First-principles data

According to rVV10, MgGeSe2 (P-6m2) has a density of 3.531 g/cm³, a mean distance to the nearest neighbour of 2.595 Å, a lattice constant a of 4.194 Å, a lattice constant c of 15.73 Å and a mean distance from the Mg site to its 4 nearest neighbours of 2.575 Å.
At the r²SCAN level, monoclinic hafnium vanadium oxide (HfV3O8) (C2/m) shows a net magnetic moment of 0.25 μB/atom.
According to GGA-PBEsol, tetragonal lithium bismuth niobium oxide (LiBiNb2O6) (P4/mmm) (remark: doubtful: it includes the strain energy of another functional's geometry) has a formation energy of -2.03 eV/atom.
At the PBE+U level, tetragonal Li2ZnOSe (P4/mmm) shows a volume of 12.9 Å³/atom.
According to SevenNet-0 (machine-learned potential), trigonal Y2GaAsN4 (P3m1) (at 3 GPa) has a volume of 15.2 Å³/atom.
According to GGA-PBEsol, rhombohedral Cd3BeS3Se (R3m) has a shear modulus (Hill average) of 22.99 GPa, a Young's modulus (Hill average) of 61.77 GPa, an elastic constant C11 of 100.4 GPa, an elastic constant C12 of 48.77 GPa and an elastic constant C13 of 45.92 GPa.
At the r²SCAN level, rhombohedral TiWCB (R3m) shows a volume of 10.6 Å³/atom.
According to GFN1-xTB (tight binding), hexagonal ordered In0.5Ga0.5N (P63mc) has a volume of 13.9 Å³/atom.
At the r2SCAN+D3(BJ) level, rhombohedral Sb2SeTe2 (R3m) (uniaxially strained by +2% along [11-20]) shows a lattice constant a of 4.197 Å, a lattice constant c of 29.91 Å, a density of 6.230 g/cm³, a mean distance to the nearest neighbour of 2.938 Å, a shortest distance from Sb to its first shell of neighbours of 2.796 Å and a longest distance from Sb to its first shell of neighbours of 3.182 Å.
According to GGA-PBEsol, Hf3SnO8 (Amm2) (remark: without LO-TO splitting) has a highest zone-center phonon frequency of 693 cm-1.
According to SevenNet-0 (machine-learned potential), wurtzite ZnS (P63mc) (+1% biaxial strain in the (0001) plane) has a volume of 20.5 Å³/atom. In experiments on unstrained ZnS (P63mc), the volume is 19.81 Å³/atom (diffraction).
At the PET-OMat-S (machine-learned potential) level, tetragonal SrCaTiSnO6 (I-4) ((100) in-plane biaxial strain of -1%) shows a volume of 12.5 Å³/atom.